DFT (LDA) run on Mo2SeTe3 in P3m1, trigonal, (0001)-plane biaxial strain: +1.2% finished: directionally averaged hole effective mass (harmonic mean) = 1.187 m_0
DFT-r2SCAN run on InAlPSb in R3m, rhombohedral, (0001)-plane biaxial strain: -1% finished: a-axis length = 4.234 angstrom, c-axis length = 20.94 angstrom, calculated density = 4.514 g/cm³, ⟨d_NN⟩ = 2.481 angstrom, minimum distance from P to its nearest neighbors = 2.357 angstrom, longest P bond length in the first coordination shell = 2.584 angstrom
DFT-PBEsol run on NiSi in F-43m finished: atomic volume = 16.4 Å^3/atom [observed: NiSi (Pnma): volume 12.10 Å³/atom (diffraction)]
DFT-PBE run on CuGaSiO4 in Cc, monoclinic, (001)-plane biaxial strain: +1.5% finished: a-axis length = 6.138 angstrom, lattice parameter b = 10.89 angstrom, c-axis length = 5.729 angstrom, calculated density = 4.432 g/cm³, ⟨d_NN⟩ = 1.709 angstrom, minimum distance from Ga to its nearest neighbors = 1.849 angstrom
DFT (LDA) run on PbCuO2 in P4/mmm finished: ΔH_f = -0.93 eV/atom
DFT-r2SCAN run on Pb2HfTiO6 in I4mm, tetragonal, (100)-plane biaxial strain: +1% finished: atomic volume = 13.4 Å^3/atom
DFT (LDA) run on YAlO3 in R-3c, -3.6% uniaxial strain along [0001] (remark: without LO-TO splitting) finished: highest-frequency Γ mode without LO–TO splitting = 801 1/cm
DFT-PBEsol run on 1T-RhTe2, (0001)-plane biaxial strain: -2.4% finished: lowest zone-centre optic mode frequency (negative when imaginary) = 123.5 1/cm
rev-vdW-DF2 run on NbSeTe in P6_3mc, hexagonal finished: ΔH_f = -0.64 eV/atom
TPSS run on ScInN2 in R-3m, rhombohedral finished: theoretical E_g = 1.92 eV
HSE06@PBE run on aragonite-type PbCO3, (001)-plane biaxial strain: -1% finished: theoretical direct gap E_g,dir = 4.801 eV [observed: unstrained PbCO3 (Pnma): band gap 4.4 eV]
DFT-PBE run on Fe3Co4Ni2Ga3 in P-3m1 finished: atomic volume = 11.8 Å^3/atom